Calculated properties

[r2SCAN meta-GGA] chalcopyrite zinc silicon phosphide in #122, Mn substituting for Si, sublattice concentration 1/10: substitution energy = 1.24 eV
[HSE06 hybrid DFT] Y1 Zn3 in #62 (remark: doubtful: it includes the strain energy of another functional's geometry): formation energy = -0.38 eV per atom; vs expt.: formation enthalpy = -160 kJ/mol (give or take 0.02, extrapolated from higher temperatures, at 298 K, from the vapour pressure of zinc)
[PET-MAD-S 1.6 (machine-learned potential)] Ag1 Cd2 In1 S4 in #8: formation energy = -0.69 eV per atom
[rMS-RPBEl] Al2 Ga1 In1 O6 in #15, (0 0 1) facet, 10.4 Å thick (remark: doubtful: it includes the strain energy of another functional's geometry): surface energy = 0.84 J/m²
[r2SCAN meta-GGA] Fe1 Ni2 O4 in #227: lattice constant a = 8.120 Å, density = 5.886 g/cm³, mean distance to the nearest neighbour = 1.869 Å, mean distance from Fe to its 4 nearest neighbours = 1.818 Å
[r2SCAN+D3(BJ)-ATM] Lu2Ge2O7 (lutetium pyrogermanate) in #12, N substituting for O (site 3 of 3), sublattice concentration 1/21: net spin moment of the cell = 1 μB, largest spin moment on one atom = 0.655 μB
[r2SCAN meta-GGA] Pb4SnSSe4 in C2/m (remark: doubtful): electron effective mass = 0.14 electron masses
[rev-vdW-DF2] Nb1 Pd4 Pt1 in #65: density of states within about 0.4 eV of the Fermi level = 0.723 states/eV per atom
[DFT (PBEsol)] Sr2Zn3 in Cmce, (110) surface, 7.4 Å film: density of states within about 0.2 eV of the Fermi level = 0.714 states/eV per atom
[r2SCAN meta-GGA] B4 Nb3 in #12, Na substituting for Nb (12-fold site), sublattice concentration 1/15: density of states within about 0.4 eV of the Fermi level = 0.215 states/eV per atom
[DD-RSH-CAM] Nb1 O6 Sc1 Sr2 in #14, Cl substituting for O (site 2 of 3), sublattice concentration 1/24: calculated gap between filled and empty levels = 0.000 eV
[r2SCAN meta-GGA] YScSb2 in P-3m1, neutral Sc vacancy, 36-atom cell: mean outward shift of the defect site's first shell of neighbours = 0.047 Å, largest shift of a host atom = 0.113 Å
[r2SCAN meta-GGA] C3 P1 Zr4 in #194, Ti substituting for Zr (6-fold site), sublattice concentration 1/24: density of states within about 0.4 eV of the Fermi level = 0.198 states/eV per atom
[PET-MAD-S 1.6 (machine-learned potential)] Ba1 S6 Sn1 Sr4 in #12: shear modulus (Hill average) = 32.31 GPa, Young's modulus (Hill average) = 80.08 GPa, highest zone-centre vibration of the computed cell = 249.6 cm⁻¹, energy of mixing from Ba5SnS6 and Sr5SnS6 in the C2/m structure = 7.993 meV/atom, Poisson's ratio (Hill average) = 0.239, longitudinal speed of sound in a polycrystal = 4.891 km/s
[SG4] CsLaTe2 in R3m, (11-20) surface, 7.0 Å film (remark: doubtful: it includes the strain energy of another functional's geometry): surface energy = 0.43 J/m²
[HSE06 hybrid DFT] Mn3 Pt1 S8 in #166, neutral S vacancy defect (next to 2 Mn and 1 Pt), 24-atom supercell: calculated gap between filled and empty levels = 0.000 eV, net spin moment of the cell = 18 μB, largest spin moment on one atom = 3.778 μB
[r2SCAN meta-GGA] Au5Cu in Amm2, (010) surface, 4.3 Å film: surface energy = 1.13 J/m²
[HSE06 hybrid DFT] Ca1 Cu1 Y2 in #123, (1 1 0) facet, 4.9 Å thick: density of states within about 0.2 eV of the Fermi level = 0.514 states/eV per atom
[r2SCAN meta-GGA] α-titanium in #194: lattice constant a = 2.934 Å, lattice constant c = 4.643 Å; vs expt.: a = 2.95, c = 4.68 Å (hcp, 298 K)
[AM05] Ca2 Hf1 P3 Pt7 in #22, Pd substituting for Pt (site 2 of 4), sublattice concentration 1/14 (remark: doubtful: it includes the strain energy of another functional's geometry): substitution energy = 0.23 eV
[HSE06 hybrid DFT] Ga4 In2 P3 Sb3 in #156, Al substituting for Ga (next to 3 P and 1 Sb), Al doping level: 6.25%: calculated gap between filled and empty levels = 0.059 eV
[DFT (PBEsol)] As1 In7 P6 in #8: bulk modulus = 65 GPa
[HSE06 hybrid DFT] GaAlAsSb in R3m: calculated band gap = 0.48 eV
[vdW-DF-cx] beta-tungsten: density of states within about 0.4 eV of the Fermi level = 0.441 states/eV per atom
[rev-vdW-DF2] Nb1 S6 Se2 W3 in #187, neutral W self-interstitial, 36-atom supercell, referenced to the pure elements (remark: doubtful: it includes the strain energy of another functional's geometry): formation energy = 2.12 eV
[DFT (PBEsol)] Co1 Cu1 In3 in #156: volume = 17.8 Å³ per atom
[r2SCAN meta-GGA] In4Al2N3P3 in Cm, neutral In vacancy (next to 3 N and 1 P), 36-atom cell, from the pure elements: formation energy = 3.12 eV
[HSE12s+SOC] SnSeTe in C2/m, (110) surface, 3.8 Å film (remark: doubtful: this k-mesh is coarse for a metal): electron affinity = 4.51 eV
[DFT (PBEsol)] Nb2 Si2 Ti1 in #127, Ge substituting for Si, sublattice concentration 1/12: substitution energy = 0.53 eV
[DFT (PBEsol)] Ba2 Ni1 Pt1 in #160, (11-20) facet, 8.6 Å thick: surface energy = 0.67 J/m²
[r2SCAN meta-GGA] Ag3 Al3 Cu1 in #107, (1 1 0) facet, 4.2 Å thick: mean distance to the nearest neighbour = 2.607 Å, distance between the film's outermost nuclei = 2.656 Å, shortest distance between two atoms = 2.461 Å
[r2SCAN+rVV10] stannite-type Cu2ZnSiTe4, Rh substituting for Cu, sublattice concentration 1/10 (remark: doubtful): substitution energy = 1.25 eV